DFT results

1. ordered W0.5Mo0.5SSe [P-6m2, No. 187], point defect Te_S, substitution level 1/8: GLLB-SC calculated widest band gap in the vicinity of the Fermi level 0.980 eV, calculated energy of the lowest unoccupied state relative to the highest occupied state 0.980 eV; vs measured: W0.5Mo0.5SSe (alloy, P63/mmc): optical gap 1.74 eV (nanostructure, UV-Vis absorbance)
2. hcp Ni [P6_3/mmc, No. 194], point defect Ir_Ni, dopant: Ir, 2.78%: PBEsol cell length a 2.458 Å, cell length c 4.030 Å, ⟨dNN⟩ (dopant site, 12-fold coordination) 2.487 Å, ΔV/V (per-atom volumes) 1.344 %
3. In2NbVO8 [I-4, No. 82]: PBEsol direction-averaged hole mass mh (harmonic mean) 1.905 m_0, maximum zone-centre phonon frequency ω_max of the modelled cell 794.2 cm-1
4. Ba2ThCu2S5 [C2/m], (010) surface, 4.1 Å film: PBEsol surface energy per unit area 0.63 J/m^2
5. CdAl4As4Se [R3m, No. 160], point defect S_As (site 1 of 4), substitution level 1/16: LDA calculated widest band gap in the vicinity of the Fermi level 1.137 eV, calculated energy of the lowest unoccupied state relative to the highest occupied state 0.000 eV
6. Cd2Mg3ZnS6 [Pm, No. 6]: PBEsol formation enthalpy -1.04 eV per atom
7. HfNb2Si2, (100) film, approximately 10 Å thick, indexed in the ordered unit cell, with Ti on the outermost Nb sites: vdW-DF-cx mean density of states in a window of roughly ±0.2 eV centred on EF 0.757 states/eV per atom, spin polarization near the Fermi level -1.22 %, highest spin moment of any atom 0.239 μ_B
8. CaLa2Se4 [P2/m, No. 10], point defect Na_Ca, substitution level 1/4: SevenNet-0 (machine-learned potential) substitution energy E_sub 1.97 eV
9. InGaPSb [Pmm2], (100) surface, 14.7 Å film: sX-LDA VBM depth below vacuum 4.83 eV
10. CePdAl3 [I4mm], (100) surface, 6.4 Å film: r²SCAN+D3(BJ) work function φ 3.99 eV
11. Cu2ZnCl4 [I-42m, No. 121]: SOGGA (remark: doubtful: it includes the strain energy of another functional's geometry) formation enthalpy -0.68 eV per atom
12. Ag7Cu3 [P4/mmm, No. 123]: PET-MAD-S 1.6 (machine-learned potential) (remark: without LO-TO splitting) highest phonon wavenumber at q = 0 (without LO–TO splitting) 219 cm-1